- PbSe (space group Fm3̄m, No. 225), lattice fixed to that of BaSe: r²SCAN computed bandgap 1.14 eV; vs measured: unstrained PbSe (cubic, Fm-3m): band gap = 0.27 eV (300 K)
- Na₂Au (space group I4/mcm, No. 140): PBE computed bandgap 0.00 eV
- Ca₂ZnN₂ (space group I4/mmm, No. 139), ε_biax = +1.6% in the (001) plane: HSE06@PBE computed bandgap 1.90 eV; vs measured: unstrained Ca2ZnN2 (crystalline Ca2ZnN2, I4/mmm): band gap = 1.6 eV (powder)
- ScAlN2 (space group R3m), +1% uniaxial strain along [1-100], other dimensions held: PBEsol computed bandgap 2.91 eV
- normal spinel Mg₂SnO₄: PBE computed bandgap 1.72 eV
- SnGeO4 (space group I-4m2): PBEsol computed bandgap 1.29 eV
- hexagonal La₂O₂S (space group P3̄m1, No. 164), ε_biax = +3% in the (0001) plane: HSE06@PBE computed bandgap 4.49 eV
- ScAlNAs (space group P3m1, No. 156): HSE06 computed bandgap 1.62 eV
- zinc blende CdTe (space group F4̄3m, No. 216): HSE06 computed bandgap 1.55 eV; vs measured: band gap = 1.47 eV (direct)
- ordered Sc₀.₅In₀.₅N (space group R3̄m, No. 166): GW (G0W0 from PBE) computed bandgap 2.95 eV
- InAl₂PAs₂ (space group P3m1, No. 156), uniaxial ε_[11̄00] = -2.25%, ε⊥ = 0: PBEsol computed bandgap 0.61 eV
- Al₂N (space group I4₁/amd, No. 141): WC computed bandgap 0.00 eV
- diamond (C), ε_biax = -2% in the (001) plane: HSE06@PBE computed bandgap 5.02 eV; vs measured: unstrained C (diamond, Fd-3m): band gap = 5.3 eV (0 K)
- TiSi₂C₃ (space group I4̄m2, No. 119), ε_biax = +0.5% in the (001) plane: HSE06 computed bandgap 1.66 eV
- C11b TaNi₂: PBEsol computed bandgap 0.00 eV
- delafossite LaCuO2 (space group R-3m), at 16 GPa: MS2 computed bandgap 2.61 eV